First-principles data

crystal	symmetry	case	theory	remark	result	experimental value
cubic MgY2Zn	Fm-3m, No. 225	-	PBEsol	-	bulk modulus K 52 GPa	-
rhombohedral CdB2GeO6	R-3, No. 148	in the MgB2GeO6 lattice	B1WC	-	calculated bandgap 6.14 eV	-
tetragonal MgCdZn2S4	I-42m, No. 121	uniaxial strain ε = -0.75% along [110]	rMS-RPBEl	-	volume 22.3 A^3/atom	-
Sr3SSe2	P-3m1	-	PBEsol	-	ε(0) 11.5	-
monoclinic Mg2CaI6	C2/m, No. 12	-	HSE06+D3	-	volume 37.8 A^3/atom	-
FrAu3S2	P-3m1	-	r2SCAN	-	min. optical phonon freq. at Γ (imag. as negative) 35.01 cm-1; mean electronic dielectric constant ε∞ 4.940; direction-averaged n(0) 2.223; optical birefringence (extraordinary minus ordinary) -0.426	-
W2IrCu	Cmmm	-	optB88-vdW	-	DOS near EF (about ±0.2 eV) 0.647 states/eV per atom	-
monoclinic LuAsS2	Cm, No. 8	-	r2SCAN	-	bulk modulus K 29 GPa	-
tetragonal Ti3Au	P4/mmm, No. 123	biaxial ε∥ = +1%, (001) plane	BEEF-vdW	without LO-TO splitting	ω_max(Γ) 285 cm-1	-
monoclinic KI2	C2/m, No. 12	-	LDA	-	volume 40.9 A^3/atom	-
rock-salt InN	Fm-3m	+6.75% shear strain between [110] and [001]	MACE-MPA-0 (machine-learned potential)	-	E_strain 19.67 meV per atom; tangential stress 7.243 GPa	-
ThCr2Si2-type SrRh2As2	-	uniaxial strain ε = +2.4% along [001]	r2SCAN	-	volume 20.1 A^3/atom	-
trigonal Sc6O	P-31m, No. 162	uniaxial strain ε = -4.5% along [0001]	SevenNet-l3i5 (machine-learned potential)	without LO-TO splitting	ω_max(Γ) 440 cm-1	-
RbKZnO2	I4mm	-	r2SCAN	-	cell length a 4.019 Å; lattice constant c 13.37 Å; calculated density 3.412 g/cm^3; average distance from each atom to its closest neighbor 2.139 Å; mean nearest-neighbour (NN) distance of rubidium for a coordination number of 5 2.852 Å	-
cubic Fe3Ge	Fm-3m, No. 225	-	r2SCAN+rVV10	-	magnetic moment per atom 1.79 μB per atom	saturation moment per atom 1.323 μB (saturation magnetisation)
w-BN	P63mc	-	HISS	-	calculated bandgap 7.28 eV	BN (hexagonal, P63/mmc): band gap 5.9 eV
cubic LiCaIrH6	F-43m, No. 216	-	PBEsol	-	bulk modulus K 50 GPa	-
cubic SnTiF6	Fm-3m, No. 225	in the SnHfF6 lattice	HSE06+BSE	-	EB of the lowest-lying direct exciton 1.875 eV; RI at 589 nm (incl. excitons) 1.773	-
BaTa2P2	I4/mmm	on the lattice of BaV2P2	LDA	-	DOS near EF (about ±0.2 eV) 0.352 states/eV per atom	-
rhombohedral Cd5S2Se3	R3m, No. 160	-	HSE06	-	cell length a 4.269 Å; lattice constant c 52.37 Å; calculated density 5.202 g/cm^3; average distance from each atom to its closest neighbor 2.598 Å; shortest bond length from Cd to its first coordination sphere 2.548 Å; distance from Cd to its farthest first-shell neighbor 2.661 Å	-
Mg5HgSe4Te2	P3m1	-	PBEsol	-	calculated bandgap 0.52 eV	-
antiperovskite Mn4N	Pm-3m	-	r2SCAN	-	magnetic moment per atom 2.81 μB per atom	saturation moment per atom 0.234 μB (4.2 K, ferromagnetic component, neutron diffraction)
cubic Cs2KIrBr6	Fm-3m, No. 225	-	PBEsol	-	E_f -1.31 eV/atom	-
orthorhombic CsNO2	Imm2, No. 44	-	PBEsol	doubtful	CBM effective mass 3.83 m0	-